DFT results

Crystal & Symmetry & System & Method & Result & lab value \\
\hline
CoAlSb$_2$Se$_6$ & Pmn2$_1$ & - & HSE06 & calculated energy gap 1.25 eV & - \\
NaGeN & P63mc & - & PBE & formation energy per atom -0.12 eV per atom & - \\
CuH & F-43m & NSP calculation & r2SCAN+rVV10 & bulk modulus B 124 GPa & CuH (P63mc): bulk modulus = 72.5 GPa (298 K, DAC XRD compression) \\
Ti$_3$Te & I-4 & - & r2SCAN & maximum local magnetic moment 0.13 μ_B; saturation magnetisation μ_0M_s 0.03 T; absolute spin polarisation at the Fermi level 12 %; energy by which FM order is favored over the best competing order 1 meV per magnetic atom & - \\
LuY$_2$Pt$_2$ & P4/mbm & - & r2SCAN & formation energy per atom -1.14 eV per atom & - \\
Gd$_2$C & R-3m & - & r2SCAN+rVV10 & volume per atom 23.1 Å3/atom & - \\
YbFe2Si2 & I4/mmm & - & r2SCAN & total magnetic moment per atom 0.87 μB/atom & - \\
KMn$_2$O$_3$ & Cmc2$_1$ & - & r2SCAN+U & total magnetic moment per atom 1.50 μB/atom & - \\
MoNS & R-3m & - & r2SCAN+rVV10 & formation energy per atom -0.47 eV per atom & - \\
Na$_2$Mn(SO$_4$)F$_2$ & P-1 & - & r2SCAN & energy by which FM order is favored over the best competing order -10 meV per magnetic atom & - \\
Na$_2$NiAs$_2$ & Cmcm & - & r2SCAN & volume per atom 22.1 Å3/atom & - \\
CsMn$_2$Be$_2$As$_3$ & P4mm & - & r2SCAN+rVV10 & volume per atom 20.7 Å3/atom & - \\
Tl$_2$HgGeTe$_4$ & I-42m & - & r2SCAN & volume per atom 32.9 Å3/atom & volume = 30.85 Å³/atom (175 K, diffraction) \\
RuGa$_2$ & Fddd & - & r2SCAN & volume per atom 14.0 Å3/atom & - \\
Rb$_2$Ta$_4$O$_{11}$ & P-3m1 & - & r2SCAN & formation energy per atom -2.92 eV per atom & - \\
RbInMo2O8 & P-3m1 & - & HSE06 & formation energy per atom -1.98 eV per atom & - \\